Calculated properties

In the lab, CaSeO4 (tetragonal, I41/a) shows a density of 3.93 g/cm³. When calcium selenate (CaSeO$_{4}$) (P3$_{1}$21) is calculated with r2SCAN, the density is 3.70 g/cc and the crystal binding energy relative to isolated atoms is 4.42 eV/atom.
We ran r2SCAN, by a search for non-collinear orders on Co1 Fe2 P2 W1 (Pmn2$_{1}$) and found that its total magnetic moment allowing for noncollinear order is 4.80 μB per formula unit.
When Mn3Si (Fm-3m) is measured, the volume is 11.67 Å³/atom (diffraction). When trimanganese silicide (Mn$_{3}$Si) (Pm$\bar{3}$n) is calculated with PBEsol, the V/N is 11 Å3/atom.
We ran r2SCAN on the (221) surface of YAlB4 (Cmmm) and found that its workfunction is 3.9 eV.
We ran r2SCAN on C2 In4 Ni1 (P2$_{1}$) and found that its density is 4.73 g/cc, its formation energy ΔE$_{cp}$ relative to the most competing phases is 80 meV/atom, its crystal binding energy relative to isolated atoms is 4.22 eV/atom and its total density of states (TDOS) at E$_{F}$ is 0.27 per eV per atom.
When gold(III) selenide (Au$_{2}$Se$_{3}$) (P2$_{1}$/m) (no spin) is calculated with r2SCAN+rVV10, the V/N is 24 Å3/atom.
When MgGe2Se5 (P-1) is calculated with r2SCAN+rVV10, the V/N is 26 Å3/atom.
We ran r2SCAN+U on Al4 Fe1 Na1 O8 (P2/m) and found that its V/N is 10 Å3/atom.
When Al1 In1 O5 Sr2 (P2$_{1}$/c) is calculated with r2SCAN, the V/N is 14 Å3/atom.
When the (011) surface plane of Al2 O7 V2 (P$\bar{1}$) is calculated with r2SCAN, the specific surface energy is 1.0 J m⁻².
We ran r2SCAN+rVV10 on C1 O4 Ti1 (P$\bar{1}$) and found that its density is 3.18 g/cc, its formation energy ΔE$_{cp}$ relative to the most competing phases is 36 meV/atom and its crystal binding energy relative to isolated atoms is 6.35 eV/atom.
When Ga1 N4 Sb1 Zn2 (I$\bar{4}$) is calculated with r2SCAN, the density is 6.31 g/cc, the formation energy ΔE$_{cp}$ relative to the most competing phases is 31 meV/atom and the crystal binding energy relative to isolated atoms is 3.60 eV/atom.
We ran r2SCAN on MoGaAs (Fdd2) and found that its V/N is 16 Å3/atom.
We ran HSE06 on B1 Cs1 Pb1 Se3 (P2$_{1}$3) and found that its calculated energy gap is 3.0 eV.
We ran HSE06 on Bi2 Mn2 O3 Se2 (I4/mmm) and found that its V/N is 17 Å3/atom.
We ran r2SCAN on Gd1 In1 O2 (C2/c) and found that its maximum local magnetic moment is 6.85 Bohr magnetons, its spontaneous magnetization is 0.00 T and its energy advantage of parallel spin alignment over the best alternative arrangement is -4 meV per magnetic atom.
When Si1 Ta4 (C2) is calculated with r2SCAN, the net spin moment is 0.0 μB per atom.
When the (010) surface of MgAl2O4 (Cmmm) is calculated with r2SCAN, the ionization energy is 8.6 eV.
When Al1 Ca2 O6 Os1 (P2$_{1}$/c) is calculated with r2SCAN, the formation energy per atom is -2.6 eV/atom.
We ran r2SCAN+rVV10 on the (10-1) surface of CaY2S4 (P2/m) and found that its specific surface energy is 0.7 J m⁻².
We ran r2SCAN on the (100) surface of MnGa4 (Im-3m) and found that its specific surface energy is 1.5 J m⁻².
We ran PBEsol on Fe2Ni (I4/mmm) and found that its shear modulus G is 72 GPa and its Young's modulus E is 193 GPa.
When InTaN (I4/mmm) is calculated with r2SCAN, the net spin moment is 0.0 μB per atom.
When BiP2O6F (P-1) is calculated with r2SCAN+rVV10, the formation energy per atom is -2.3 eV/atom.